First-principles data

delafossite LaCuO₂
functional: HSE
calculated smallest direct gap: 3.969 eV
hole mass (harmonic mean over directions): 3.017 m_e

FrK₂NbO₄ (I-42m), shear strain of +4.5% between the [110] and [001] directions
functional: SCAN+rVV10
calculated smallest direct gap: 4.037 eV

LiRhSe₂ (P-3m1), P = 4 GPa
functional: r²SCANh
calculated smallest direct gap: 1.382 eV

C₆H₈N₂O₂ (P2₁/c), P = 2 GPa
functional: r²SCAN+D3(BJ)
calculated smallest direct gap: 2.402 eV

baddeleyite-type TaNO, shear strain of +0.75% between the [001] and [010] directions
functional: GGA-PBEsol
calculated smallest direct gap: 2.117 eV
experimental value: unstrained TaNO (P21/c): smallest direct gap 2.67 eV (powder, optical)

Ca₆MoWO₁₂ (R-3), uniaxial strain ∥ [11-20]: +1%
functional: HSE
calculated smallest direct gap: 4.155 eV

Pt₂Ge₂TeSe (P2₁), uniaxial strain ∥ [010]: -1%
functional: HSE
calculated smallest direct gap: 1.137 eV
energy relative to the unstrained cell: 1.458 meV/atom
uniaxial stress, positive in tension: -2.411 GPa

C₁₀H₄Bi₂S₂ (P2₁/c), (001)-plane biaxial strain: -1%
functional: HSE06+D3(BJ)
remark: doubtful
calculated smallest direct gap: 0.766 eV

3R-WS2 (R3m), +3% shear strain between [1-100] and [11-20]
functional: TASK
calculated smallest direct gap: 2.148 eV
experimental value: unstrained WS2 (3R, R3m): smallest direct gap 2.06 eV (77 K, A exciton transition energy, exciton binding not added)

Na₂Pd₃O₄ (Immm)
functional: GGA-PBEsol
calculated smallest direct gap: 0.359 eV

CO₂ (Pbcn), (100)-plane biaxial strain: -2.25%
functional: r²SCAN0
calculated smallest direct gap: 9.499 eV

C₃Br₃N₃ (C2/c), in the C₃Cl₃N₃ lattice
functional: HSE06+D3(BJ)
calculated smallest direct gap: 4.574 eV
hole mass (harmonic mean over directions): 3.062 m_e

Na₂TlNbO₄ (I-42m)
functional: evGW@r²SCAN
calculated smallest direct gap: 5.691 eV

K₃Cl₂Br (P-3m1)
functional: GW (G₀W₀@PBE)
calculated smallest direct gap: 7.398 eV

TeSe3O (P1)
functional: HSE
calculated smallest direct gap: 1.961 eV
hole mass (harmonic mean over directions): 0.710 m_e

SnGe₂C₃Si₂ (P1)
functional: GGA-PBEsol
remark: doubtful: the gap is so narrow that the bands may be crossed or inverted
calculated smallest direct gap: 0.031 eV

Cd₃Y₂O₆ (R3m), in the Mg₃Y₂O₆ lattice
functional: GW (G₀W₀@HSE06)
calculated smallest direct gap: 2.416 eV

Pb₂MgMoO₆ (C2/m)
functional: AM05
calculated smallest direct gap: 1.944 eV

SrNi₃O₄ (P4/mmm)
functional: HSE
remark: doubtful
calculated smallest direct gap: 1.176 eV

As4N6O (Pnnm)
functional: LDA
calculated smallest direct gap: 2.567 eV

Ba2HfZrF12 (C222), +1.5% biaxial strain in the (100) plane
functional: GGA-PBEsol
calculated smallest direct gap: 6.484 eV

Ga₂ScAlO₆ (C2/m)
functional: GW (G₀W₀@HSE06)
calculated smallest direct gap: 4.312 eV

Ru₂As₂TeSe (P-1)
functional: GGA-PBEsol
calculated smallest direct gap: 0.916 eV

MgNa₂SiSe₄ (I-42m), in the MgAg₂SiSe₄ lattice
functional: HSE
calculated smallest direct gap: 3.160 eV